Computed values

Crystal  Space group  Case  experiment  Theory  Remark  Result
sillenite-type TiBi12O20  -  at the r²SCAN equilibrium geometry  -  G0W0 from r²SCAN, plus r²SCAN's shift by spin-orbit coupling  -  calculated direct band gap 3.73 eV
Bi2Mg2Ca  P-3m1  -  volume = 29.76 Å³/atom (diffraction)  GGA-PBEsol  -  mean atomic volume 29 Å^3/atom
ZnEu2Ge2OS6  P-421m  at the r²SCAN equilibrium geometry  band gap = 2.35 eV (powder, diffuse reflectance)  LC-ωPBE  -  calculated VBM–CBM gap 7.0 eV
TaPt3  P21/m  -  -  RPBE  -  ΔEf -0.7 eV/atom
ZrB12  Fm-3m  -  C44 = 265 GPa (low-temperature measurement)  DFT-LDA  -  elastic modulus C33 460 GPa; elastic modulus C44 267 GPa; elastic modulus C66 267 GPa
hexagonal close-packed Ti  -  -  bulk modulus = 106 GPa (298 K)  r²SCANh  -  B0 124 GPa
Ni2TmB2C  I4/mmm  -  a = 3.49, c = 10.628 Å (5 K, 11B-enriched, neutron powder diffraction)  vdW-DF2  -  unit-cell edge length a 3.574 Å; unit-cell edge length c 10.629 Å
hcp Tc  P63/mmc  -  volume = 14.30 Å³/atom (diffraction)  r²SCAN+rVV10  -  mean atomic volume 14 Å^3/atom
B2 CsCl  -  -  longitudinal speed of sound = 2.809 km/s (CsCl type, 298 K, Hill average from single-crystal constants, ultrasonic pulse), transverse speed of sound = 1.586 km/s (CsCl type, 298 K, Hill average from single-crystal constants, ultrasonic pulse), Debye temperature = 166 K  AM05  -  longitudinal acoustic velocity (vL) 2.52 km/s; transverse sound velocity 1.42 km/s; θD 139 K
SnCoTi  F-43m  -  saturation moment per atom = 0.119 μB (C1_b half-Heusler)  r²SCAN+D4  in its own antiferromagnetic order  magnetic moment 0.0 μB per atom
Rh2GdSi2  I4/mmm  -  -  HSEsol  -  local spin moment on Gd 7.13 Bohr magnetons
h-InTbO3  -  -  a = 6.309, c = 12.307 Å (273 K, diffraction)  HSE06+D3  -  unit-cell edge length a 6.260 Å; unit-cell edge length c 12.185 Å
AlB2-type CrB2  P6/mmm  -  shear modulus = 175 GPa (single crystal, 300 K, rectangular parallelepiped resonance), Young's modulus = 540 GPa, Poisson's ratio = 0.206 (single crystal, 300 K, rectangular parallelepiped resonance), C11 = 583.7 GPa (single crystal, 300 K, rectangular parallelepiped resonance), C12 = 117.3 GPa (single crystal, 300 K, rectangular parallelepiped resonance), C13 = 119.7 GPa (single crystal, 300 K, rectangular parallelepiped resonance)  HSEsol  -  rigidity modulus μ of the isotropic aggregate 222 GPa; polycrystalline elastic modulus E 518 GPa; isotropic Poisson's ratio 0.166; elastic modulus C11 677 GPa; elastic modulus C12 120 GPa; elastic modulus C13 95.1 GPa
GdPd  Cmcm  -  a = 3.736, b = 10.55, c = 4.548 Å (diffraction, on the paper's own axes)  GGA-PBE  -  unit-cell edge length a 3.800 Å; b-axis length 10.724 Å; unit-cell edge length c 4.565 Å
Cs5P5Se12  P-4  on the r2SCAN+rVV10 structure  optical gap = 2.17 eV (approximate absorption edge)  CAM-B3LYP  -  calculated direct band gap 5.00 eV
Mn3O4  I41/amd  -  formation enthalpy = -1387.8 kJ/mol (298 K)  r²SCAN  -  ΔEf -2.1 eV/atom